First-principles data

## blue gold (AuIn2), (001) biaxial strain, ε = +0.8%
GGA-PBEsol results
calculated energy band gap: 0.00 eV
experiment: unstrained AuIn2 (Fm-3m): band gap = 0 eV (a metal, no gap)

## trigonal HgCdS2 (P3m1, #156)
PBE+D4 results
calculated energy band gap: 0.25 eV

## beta-cristobalite SiO2 (I-42d, #122), (001) in-plane biaxial strain of +2%, no out-of-plane cell relaxation
rSCAN results
calculated energy band gap: 6.40 eV
experiment: unstrained SiO2 (phase not stated): band gap = 8.8 eV (approximate value)

## parascandolaite (KMgF3), under an applied pressure of 6 GPa
GW (G0W0@PBE) results
calculated energy band gap: 12.02 eV

## trigonal ScInN2 (P3m1, #156), (0001) in-plane biaxial strain of -3%, no out-of-plane cell relaxation
GGA-PBEsol results
calculated energy band gap: 1.65 eV

## B1 PbTe
PBEsol0 results
calculated energy band gap: 1.52 eV
experiment: band gap = 0.19 eV (rock salt, 4 K, earlier experiment)

## face-centered cubic Cd
r²SCAN results
calculated energy band gap: 0.00 eV
experiment: Cd (P63/mmc): band gap = 0 eV (a metal, no gap)

## tetragonal HfZrMo2N4 (P4/mmm, #123)
HSEsol results
calculated energy band gap: 0.00 eV

## cubic CaSe (Fm-3m, #225), same cell size and shape as CaS
r²SCAN results
calculated energy band gap: 2.20 eV
experiment: unstrained CaSe (NaCl type, Fm-3m): band gap = 3.85 eV (single crystal, 2 K, indirect, X conduction band to Γ valence band)

## rhombohedral In3GaN4 (R-3m, #166)
WC results
calculated energy band gap: 0.26 eV

## zincblende ZnSe (F-43m, #216)
HSE06@PBE results
calculated energy band gap: 2.39 eV
experiment: band gap = 2.7 eV (p-type)

## dolomite CaMgC2O6 (R-3), -2% biaxial strain in the (0001) plane
r²SCAN results
calculated energy band gap: 5.73 eV

## LiI (Fm-3m), +1% uniaxial strain along [001]
GW (G0W0@PBE) results
calculated energy band gap: 6.01 eV
experiment: unstrained LiI (rock salt, Fm-3m): band gap = 6.1 eV (mostly low-temperature values)

## c-BAs, (001) biaxial strain, ε = +1.5%
GGA-PBE results
calculated energy band gap: 0.91 eV
experiment: unstrained BAs (cubic, F-43m): band gap = 1.81 eV

## cubic MgO (Fm-3m, #225), +2.25% shear deformation between [001] and [110]
DFT-LDA results
calculated energy band gap: 4.57 eV
experiment: unstrained MgO (magnesia, Fm-3m): band gap = 7.8 eV

## wurtzite GaN, under an applied pressure of 4 GPa
GGA-PBEsol results
calculated energy band gap: 2.03 eV
experiment: GaN (wurtzite, P63mc) at ambient pressure: band gap = 3.5 eV (300 K)

## tetragonal MgZn2O3 (I4/mmm, #139)
HSE results
calculated energy band gap: 3.39 eV
experiment: MgZn2O3 (alloy, P63mc): band gap = 3.99 eV (film, optical transmission)

## trigonal SrZn2Sb2 (P-3m1, #164), (0001) in-plane biaxial strain of +4.5%, no out-of-plane cell relaxation
GGA-PBEsol results
calculated energy band gap: 0.00 eV
experiment: unstrained SrZn2Sb2 (P-3m1): band gap = 0.27 eV (polycrystal, thermal gap from the Seebeck maximum)

## ScAlN2 (P3m1), +2.4% biaxial strain in the (0001) plane, other dimensions held
GW (G0W0@PBE) results
calculated energy band gap: 3.97 eV

## zinc-blende GaP (F-43m), -0.8% biaxial strain in the (001) plane
revTPSS results
calculated energy band gap: 1.47 eV
experiment: unstrained GaP (zincblende, F-43m): band gap = 2.25 eV (300 K)

## rock-salt SnSe (Fm-3m)
SCAN results
calculated energy band gap: 0.00 eV
experiment: SnSe (orthorhombic distorted rock salt): band gap = 0.9 eV (300 K, indirect)

## rocksalt ScSb (Fm-3m, #225), under an applied pressure of 3 GPa
PBE+SOC results
calculated energy band gap: 0.00 eV

## AgTi3 (I4/mmm), on the lattice of AgAl3
r²SCAN results
calculated energy band gap: 0.00 eV

## cubic CsK2P (Fm-3m, #225)
r²SCAN results
calculated energy band gap: 1.76 eV